The (11-20) surface of In2AlNP2 in P3m1 (7.7 Å film) was studied in HSE06, where its calculated E$_g$ (direct) equals 1.644 eV.
a (11$\bar{2}$0)-oriented HgZnSTe surface in No. 156 (4.3-Å-thick slab) was studied in HSE06+D3(BJ), where its CBM depth below vacuum equals 3.38 eV.
The (001) facet of S phase (Al$_2$CuMg) (7.0-Å-thick slab) was studied in PET-OMat-S (machine-learned potential), where its E$_{surf}$ equals 1.36 J/m².
Within r2SCAN, Tl2Ti2AsPSe10 in Cm (remark: doubtful: it includes the strain energy of another functional's geometry) is found to have an excess enthalpy over a mechanical mixture of P$\bar{1}$ TlTiPSe$_5$ and P$\bar{1}$ TlTiAsSe$_5$ of 0.276 meV/atom.
a (100)-oriented orthorhombic NiGe surface in No. 62 (10.5-Å-thick slab) was studied in r2SCAN (remark: doubtful: it includes the strain energy of another functional's geometry), where its E$_{surf}$ equals 1.92 J/m².
Within PBE, a (110) film of InAs (about 9 Å thick, with Sb for the outermost As) is found to have a CBM depth below vacuum of 3.81 eV.
Within WC, the (11-20) surface of Sn2GeSeTe2 in P3m1 (4.3 Å film) is found to have a VBM depth below vacuum of 4.74 eV.
Within PBEsol, B2 RhMn is found to have a DOS near E$_F$ (about ±0.4 eV) of 0.778 states/eV per atom, an electron spin polarization in an energy window around E$_F$ of 68.32 %, a maximum local spin moment of 3.384 μB, a direction-averaged Drude plasma frequency of 6.023 eV and a (ρλ)_avg over directions of 7.438 10⁻¹⁶ Ω m². Experimentally, RhMn (tetragonal CuAu (L1_0) type, P4/mmm) has an ordered moment of 2.3 μB (for Mn, 77 K, neutron diffraction).
Within optB88-vdW, a (110)-oriented Al$_2$RhIr surface in No. 123 (4.2-Å-thick slab) (remark: doubtful: it includes the strain energy of another functional's geometry) is found to have an E$_{surf}$ of 2.14 J/m².
Within PBE, the neutral hydrogen interstitial in VTa$_2$C$_3$ in No. 164 (pure-element reservoirs, 24-atom supercell) is found to have a formation energy of 1.14 eV.
Within PET-OMAD-S (machine-learned potential), Si5Ge2C in P-42m is found to have a bulk elastic modulus of 102 GPa.
The (001) surface of cotunnite HfO2 in Pnma (9.8 Å film) was studied in PBE, where its E$_{surf}$ equals 0.83 J/m².
Within PBEsol+D3, an aluminum atom occupying a tin lattice site in SnMg$_2$SiN$_4$ in No. 82 (1 in every 4 substituted) (remark: doubtful: it includes the strain energy of another functional's geometry) is found to have a substitutional energy of -1.21 eV.
a (100)-oriented Hf$_4$CN$_2$ surface in No. 139 (8.9-Å-thick slab) was studied in r2SCAN, where its DOS near E$_F$ (about ±0.2 eV) equals 0.365 states/eV per atom.
GaInS$_2$ in No. 186 was studied in LDA, where its bulk elastic modulus equals 37 GPa.
α-Mg was studied in PBE (remark: doubtful), where its DOS near E$_F$ (about ±0.4 eV) equals 0.373 states/eV per atom.
Within PBEsol, In$_2$TeS in No. 31 is found to have an E$_f$ of -0.38 eV per atom.
Within PBE, VNbP$_2$ in No. 44 (remark: without LO-TO splitting) is found to have a highest-frequency Γ mode without LO–TO splitting of 389 cm-1.
A bismuth atom occupying a tin lattice site in SnSiO$_4$ in No. 65 (+2% (001) epitaxial strain ({001} in tetragonal indexing), dopant fraction 1/4) was studied in PBEsol (remark: doubtful), where its total magnetic moment per cell equals 0.249 μB and its maximum local spin moment equals 0.055 μB.
A neutral Pd vacancy (site 2 of 2) in MnPd2 in Pnma (24-atom cell, Mn-rich) was studied in PBEsol, where its formation energy equals 1.54 eV.
The (001) surface of rock-salt RbF in Fm-3m (17.2 Å film) was studied in r2SCAN (remark: doubtful: it includes the strain energy of another functional's geometry), where its E$_{surf}$ equals 0.20 J/m².
A neutral oxygen vacancy defect in MoHfSrO$_6$ in No. 216 (pure-element reservoirs, 36-atom supercell) was studied in PBE (remark: doubtful), where its formation energy equals 4.24 eV.
FeIrCe$_2$Si$_2$ in No. 115 was studied in SevenNet-l3i5 (machine-learned potential), where its V/N equals 19.2 Å³ per atom.
Ga$_4$Se$_3$S in No. 156 was studied in PBE+D3(BJ), where its calculated largest spacing between adjacent energy levels near the Fermi level equals 0.921 eV and its calculated highest occupied to lowest unoccupied eigenvalue gap equals 0.921 eV.
a (100)-oriented D022-Ga$_3$Ti surface in No. 139 (3.8-Å-thick slab) was studied in SCAN (remark: doubtful: it includes the strain energy of another functional's geometry), where its E$_{surf}$ equals 1.63 J/m².
ZnCdIn4O8 in F-43m was studied in LDA, where its calculated band-gap energy equals 1.04 eV.
A neutral O interstitial in LiCu3O2 in R-3m (24-atom cell, from the pure elements) was studied in LDA (remark: doubtful: it includes the strain energy of another functional's geometry), where its formation energy equals -0.50 eV.
a (110)-oriented InCdNiLi surface in No. 216 (4.5-Å-thick slab) was studied in PBEsol, where its DOS near E$_F$ (about ±0.2 eV) equals 0.643 states/eV per atom.
A neutral F vacancy in K3CO3F in R-3c (32-atom cell) was studied in PBE, where its total magnetic moment per cell equals 1 μB and its maximum local spin moment equals 0.019 μB.
a (11$\bar{2}$0)-oriented LiNbO3-type TaLiO$_3$ surface (7.7-Å-thick slab) was studied in PBEsol, where its calculated band-gap energy equals 3.10 eV. As measured, bulk TaLiO3 (near-stoichiometric ferroelectric TaLiO3, R3c) has an optical gap of 4.7 eV (UV-visible-NIR absorption).
Within PET-OMAD-S (machine-learned potential), InAgI$_2$ in No. 140 is found to have a C44 of 7.31 GPa, a maximum zone-centre phonon frequency ω$_{max}$ of the modelled cell of 133.6 cm-1, a ν (Hill average) of 0.348, a polycrystalline longitudinal sound velocity of 2.260 km/s, a transverse wave speed c$_T$ in a polycrystalline solid of 1.091 km/s and a Debye characteristic temperature from elastic data of 115.9 K.
ZnCd$_2$S$_2$Se in No. 44 was studied in PBE, where its calculated band-gap energy equals 1.16 eV.